First-principles data

compound; symmetry; system; functional; result; experiment
CoNi₂Cu; P2/m, No. 10; -0.8% uniaxial strain parallel to [010]; DFT-PBEsol; "lattice constant a 4.312 Å; lattice constant b 2.423 Å; lattice constant c 4.332 Å; density 9.418 g/cm³; mean distance to the nearest neighbour 2.423 Å; shortest distance from Ni to its first shell of neighbours 2.423 Å"; -
Cu₄ClI₃; Cm, No. 8; at a pressure of 2 GPa; DFT-PBEsol; "lattice constant a 14.96 Å; lattice constant b 4.061 Å; lattice constant c 6.938 Å; density 5.939 g/cm³; mean distance to the nearest neighbour 2.413 Å; shortest distance from Cl to its first shell of neighbours 2.295 Å"; -
PtPdGe₂; P2₁/m, No. 11; +1.5% uniaxial strain parallel to [010]; DFT-PBEsol; "lattice constant a 5.696 Å; lattice constant b 3.699 Å; lattice constant c 6.099 Å; density 11.54 g/cm³; mean distance to the nearest neighbour 2.485 Å; shortest distance from Pd to its first shell of neighbours 2.479 Å"; -
CaMn₃V₄O₁₂; Cm, No. 8; -; PBE+U; "lattice constant a 10.57 Å; lattice constant b 7.614 Å; lattice constant c 7.425 Å; β of the conventional cell 134.3 °"; -
Ge₂SeTe; P3m1, No. 156; -0.75% uniaxial strain parallel to [112̄0]; DFT-PBEsol; "lattice constant a 4.040 Å; lattice constant c 20.32 Å; density 6.132 g/cm³; mean distance to the nearest neighbour 2.738 Å; shortest distance from Te to its first shell of neighbours 2.802 Å; longest distance from Te to its first shell of neighbours 3.091 Å"; -
InGa₂B₂P₅; I4̄m2, No. 119; (001) biaxial strain, ε = -0.5%; DFT-PBEsol; "lattice constant a 3.560 Å; lattice constant c 26.94 Å; density 4.191 g/cm³; mean distance to the nearest neighbour 2.174 Å; shortest distance from P to its first shell of neighbours 2.062 Å; longest distance from P to its first shell of neighbours 2.308 Å"; -
Sc₃YB₂N₆; Cm, No. 8; -; DFT-PBEsol; "lattice constant a 12.18 Å; lattice constant b 3.634 Å; lattice constant c 8.032 Å; density 3.154 g/cm³; mean distance to the nearest neighbour 1.686 Å; β of the conventional cell 102.6 °"; -
HfZr₃Nb₂N₆; P3m1, No. 156; (0001) biaxial strain, ε = -0.5%; DFT-PBEsol; "lattice constant a 3.163 Å; lattice constant c 15.54 Å; density 8.904 g/cm³; mean distance to the nearest neighbour 2.229 Å; shortest distance from Hf to its first shell of neighbours 2.226 Å; longest distance from Hf to its first shell of neighbours 2.228 Å"; -
WO₃; Cmcm, No. 63; -3% uniaxial strain parallel to [100]; DFT-PBE; "lattice constant a 5.353 Å; lattice constant b 5.633 Å; lattice constant c 7.526 Å; density 6.785 g/cm³; longest distance from O to its first shell of neighbours 1.907 Å; mean transverse strain 0.934 %"; unstrained WO3 (P21/c): density 7.16 g/cm³
SnGeSb₄Te₈; -; two-dimensional structure; DFT-PBEsol; "lattice constant a 4.243 Å; lattice constant b 7.374 Å; mean distance to the nearest neighbour 2.978 Å; height between the outermost atoms 10.89 Å"; -
HfZrSi₂; P2₁/c, No. 14; -3% uniaxial strain parallel to [001]; DFT-PBEsol; "lattice constant a 6.490 Å; lattice constant b 6.951 Å; lattice constant c 6.259 Å; density 8.072 g/cm³; mean distance to the nearest neighbour 2.534 Å; shortest distance from Hf to its first shell of neighbours 2.670 Å"; -
Sn₂OF₅; C2/m, No. 12; -; DFT-PBEsol; "lattice constant a 9.214 Å; lattice constant b 6.705 Å; lattice constant c 8.331 Å; density 5.027 g/cm³; mean distance to the nearest neighbour 2.018 Å; β of the conventional cell 116.6 °"; a = 9.16, b = 6.643, c = 8.339 Å (293 K, diffraction structure refinement, on the paper's own axes)
Mg₂AsI; R3m, No. 160; (0001) biaxial strain, ε = -3%; DFT-PBEsol; "lattice constant a 4.287 Å; lattice constant c 22.62 Å; density 3.466 g/cm³; mean distance to the nearest neighbour 2.579 Å; shortest distance from I to its first shell of neighbours 2.913 Å; longest distance from I to its first shell of neighbours 3.327 Å"; -
HgCdSTe; R3m, No. 160; -; DFT-PBEsol; "lattice constant a 4.358 Å; lattice constant c 21.46 Å; density 6.669 g/cm³; mean distance to the nearest neighbour 2.613 Å; shortest distance from S to its first shell of neighbours 2.544 Å; longest distance from S to its first shell of neighbours 2.601 Å"; -
B2 ScPt; -; -; DFT-PBEsol; "lattice constant a 3.258 Å; density 11.52 g/cm³; mean distance to the nearest neighbour 2.822 Å"; a = 3.268 Å
scotlandite (PbSO₃); -; -1% uniaxial strain parallel to [001]; DFT-PBEsol; "lattice constant a 4.481 Å; lattice constant b 5.327 Å; lattice constant c 6.240 Å; density 6.640 g/cm³; mean distance to the nearest neighbour 1.749 Å; shortest distance from S to its first shell of neighbours 1.538 Å"; "PbSO3 (P21/m): a = 4.542, b = 5.333, c = 6.413 Å (single crystal, X-ray diffraction, on the paper's own axes); unstrained PbSO3 (scotlandite, monoclinic, P21/m): density 6.37 g/cm³ (directly measured)"
W₂MoReTe₈; Pm, No. 6; (001) biaxial strain, ε = -1.6%; PBE+D3(BJ); "lattice constant a 6.181 Å; lattice constant b 3.395 Å; lattice constant c 13.92 Å; density 9.505 g/cm³; mean distance to the nearest neighbour 2.716 Å; shortest distance from W to its first shell of neighbours 2.680 Å"; -
AsAl₂BN₄; Cm, No. 8; at a pressure of 2 GPa; DFT-PBEsol; "lattice constant a 10.87 Å; lattice constant b 2.833 Å; lattice constant c 4.875 Å; density 4.346 g/cm³; mean distance to the nearest neighbour 1.758 Å; shortest distance from Al to its first shell of neighbours 1.848 Å"; -
BaNiAs; P2₁3, No. 198; -; DFT-PBE; lattice constant a 6.562 Å; -
NiSi; Pmmn, No. 59; -; DFT-PBEsol; "lattice constant a 2.966 Å; lattice constant b 3.253 Å; lattice constant c 4.686 Å; density 6.374 g/cm³; mean distance to the nearest neighbour 2.340 Å; shortest distance from Ni to its first shell of neighbours 2.340 Å"; "a = 3.027 Å (powder XRD, on the paper's own axes); NiSi (Pnma): density 5.92 g/cm³"
NbMo3; Cmmm; +2% uniaxial strain along [010]; DFT-r2SCAN; "lattice constant a 3.175 Å; lattice constant b 4.604 Å; lattice constant c 8.923 Å; density 9.695 g/cm³; mean distance to the nearest neighbour 2.714 Å; shortest distance from Nb to its first shell of neighbours 2.785 Å"; -
Fe3Si; Fm-3m; at 5 GPa; DFT-PBE; "lattice constant a 5.559 Å; density 7.562 g/cm³; mean distance to the nearest neighbour 2.407 Å; shortest distance from Si to its first shell of neighbours 2.407 Å; longest distance from Si to its first shell of neighbours 2.407 Å; change in volume -2.155 %"; "Fe3Si (Fm-3m) at ambient pressure: a = 5.64 Å; Fe3Si (gupeiite, Fm-3m) at ambient pressure: density 7.15 g/cm³"
SnSSe; P3̄m1, No. 164; -; PBE+D3(BJ); "lattice constant a 3.754 Å; lattice constant c 11.80 Å; density 5.297 g/cm³; mean distance to the nearest neighbour 2.657 Å"; a = 3.716 Å (CdI2 type (C6))
CsSnClI₂; Pmmm, No. 47; -; DFT-PBE; "lattice constant a 4.660 Å; lattice constant b 5.533 Å; lattice constant c 8.514 Å; density 4.091 g/cm³; mean distance to the nearest neighbour 3.232 Å"; -
Na₂LiF₃; P3̄m1, No. 164; (0001) biaxial strain, ε = +1%; DFT-PBE; "lattice constant a 3.203 Å; lattice constant c 7.801 Å; density 2.634 g/cm³; mean distance to the nearest neighbour 2.238 Å; shortest distance from F to its first shell of neighbours 2.164 Å; longest distance from F to its first shell of neighbours 2.312 Å"; -
In₂GaAlSb₄; Pmm2, No. 25; -; DFT (LDA); "lattice constant a 4.439 Å; lattice constant b 8.880 Å; lattice constant c 6.265 Å; density 5.469 g/cm³; mean distance to the nearest neighbour 2.684 Å; shortest distance from Sb to its first shell of neighbours 2.645 Å"; -
La2ZrTiO7; Cmc21; +1% uniaxial strain along [100]; DFT-PBEsol; "lattice constant a 4.029 Å; lattice constant b 26.91 Å; lattice constant c 5.517 Å; density 5.873 g/cm³; mean distance to the nearest neighbour 2.051 Å; shortest distance from Ti to its first shell of neighbours 1.811 Å"; -
hexagonal InGaO₃; P6₃/mmc, No. 194; at a pressure of 3 GPa; DFT-PBEsol; "lattice constant a 3.312 Å; lattice constant c 12.00 Å; density 6.775 g/cm³; mean distance to the nearest neighbour 1.981 Å; mean distance from the Ga site to its 5 nearest neighbours 1.928 Å"; InGaO3 (P63/mmc) at ambient pressure: a = 3.31, c = 12.039 Å (database record of J. Inorg. Nucl. Chem. 30)
Ca₂VN₃; C2/c, No. 15; -; DFT-PBEsol; "lattice constant a 5.542 Å; lattice constant b 10.32 Å; lattice constant c 11.50 Å; density 3.499 g/cm³; mean distance to the nearest neighbour 1.986 Å; β of the conventional cell 92.23 °"; a = 5.595, b = 10.41, c = 11.622 Å (powder, 293 K, diffraction, on the paper's own axes)
Ti₃Al₃C₅; P6₃/mmc, No. 194; -; DFT-r2SCAN; "lattice constant a 3.213 Å; lattice constant c 26.20 Å; density 4.035 g/cm³; mean distance to the nearest neighbour 2.052 Å; shortest distance from Al to its first shell of neighbours 1.855 Å; longest distance from Al to its first shell of neighbours 2.034 Å"; -
SnSi₅C₆; P3m1, No. 156; +2.4% uniaxial strain parallel to [0001]; DFT-PBE; "lattice constant a 3.171 Å; lattice constant c 16.05 Å; density 3.937 g/cm³; mean distance to the nearest neighbour 1.934 Å; shortest distance from C to its first shell of neighbours 1.876 Å; longest distance from C to its first shell of neighbours 2.074 Å"; -
rutile TiO₂; -; -; DFT-PBEsol; "lattice constant a 4.591 Å; lattice constant c 2.939 Å; density 4.281 g/cm³; mean distance to the nearest neighbour 1.942 Å"; a = 4.584, c = 2.953 Å (rutile), density 4.24 g/cm³ (rutile)